DFT results

LDA run on monoclinic Bi2Sb2Te5Se (#8), sheet, 1 ML (remark: doubtful) finished: EA = 4.70 eV
LDA run on 2H ε-gallium selenide, Si_Ga center (site 1 of 2), 1 in every 16 substituted (remark: doubtful) finished: net spin magnetic moment per cell = 0.000 Bohr magnetons, largest single-site spin moment (m_max) = 0.000 Bohr magnetons
GGA-PBE run on triclinic Al3Ga2InN6 (#1) finished: unit cell dimension a = 3.222 Å, b = 5.221 Å, unit-cell parameter c = 8.587 Å
PET-MAD-S 1.6+D3(BJ) (machine-learned potential) run on monoclinic Pt2SnS2Se4 (#5), sheet, layer count 2 finished: energy of cleavage = 0.38 J m-2
r²SCAN run on InGaSb2 (Cm), neutral Sb-on-In antisite, 36-atom cell, from the pure elements (remark: doubtful: it includes the strain energy of another functional's geometry) finished: energy of formation = 0.54 eV
r²SCAN run on tetragonal Ga2Li2SiGe (#115) finished: θD from the mean sound velocity = 437.7 K
GGA-PBEsol run on EuF2 (Fm-3m), Y substituting for Eu, 12.5% Y finished: DOS near EF (about ±0.4 eV) = 0.391 states/eV per atom, spin polarization P close to the Fermi level = 83.01 %, net spin magnetic moment per cell = 49.8 Bohr magnetons, largest single-site spin moment (m_max) = 6.691 Bohr magnetons
RPBE+D3(BJ) run on CuPt-type AlInP2 finished: calculated width of the largest electronic gap close to EF = 1.516 eV, calculated E_LUMO − E_HOMO = 1.516 eV [expt.: Al0.5In0.5P (alloy, F-43m): smallest direct gap = 2.69 eV (film, 5 K)]